Simulation summary

| formula | symmetry | system | experiment | theory | remark | result |
|---|---|---|---|---|---|---|
| trigonal VMoN2 | P3m1 | ordered, space group P3m1, 12% unlike pairs | - | PBE | - | volume 9.4 Å³ per atom |
| monoclinic ordered Mg0.5Zn0.5O | Cm | +3% (001) biaxial strain, out-of-plane dimension fixed | - | PBE+D3(BJ) | - | mean electron effective mass 0.24 electron masses |
| monoclinic ordered Hf0.5Zr0.5I4 | P2 | - | - | PET-MAD-S 1.6+D3(BJ) (machine-learned potential) | without LO-TO splitting | highest zone-center phonon frequency 221 cm⁻¹ |
| GeBi2Se2Te2 | I-4m2 | - | - | mBJ | doubtful: so small a gap may close between the k-points | calculated band gap 0.05 eV |
| orthorhombic ordered Hf0.375Ti0.625N | Pmmm | uniaxially strained by -0.8% along [100] | - | PBE | - | volume 10.5 Å³ per atom |
| tetragonal TaN | I4_1md | biaxially strained by -1% in the (001) plane | - | SevenNet-0+D3(BJ) (machine-learned potential) | - | energy relative to the unstrained cell 4.655 meV/atom; mean in-plane stress, positive in tension -6.999 GPa |
| ilmenite CdTiO3 | R-3 | biaxially strained by -1% in the (0001) plane | unstrained CdTiO3 (R-3): volume = 11.85 Å³/atom (diffraction) | PBEsol | - | volume 11.7 Å³ per atom |
| tetragonal RuPdGe | P4/nmm | +3% (001) biaxial strain, out-of-plane dimension fixed | - | AM05 | - | density of states within about 0.2 eV of the Fermi level 1.306 states/eV per atom; spin polarisation near the Fermi level -5.62 %; largest spin moment on one atom 0.358 μB |
| trigonal ordered HfS0.5Se0.5Te | P3m1 | - | - | PBE+D3(BJ) | - | formation energy -1.00 eV per atom |
| BAl5N6 | R3 | - | - | PBEsol | - | volume 9.7 Å³ per atom |
| monoclinic Sc2PCl2Br | P2/m | - | - | PBE+D3(BJ) | - | formation energy -1.56 eV per atom |
| CsCl-type RuAl | - | P = 6 GPa | RuAl (Pm-3m) at ambient pressure: volume = 13.39 Å³/atom (diffraction) | PBEsol | - | volume 12.8 Å³ per atom |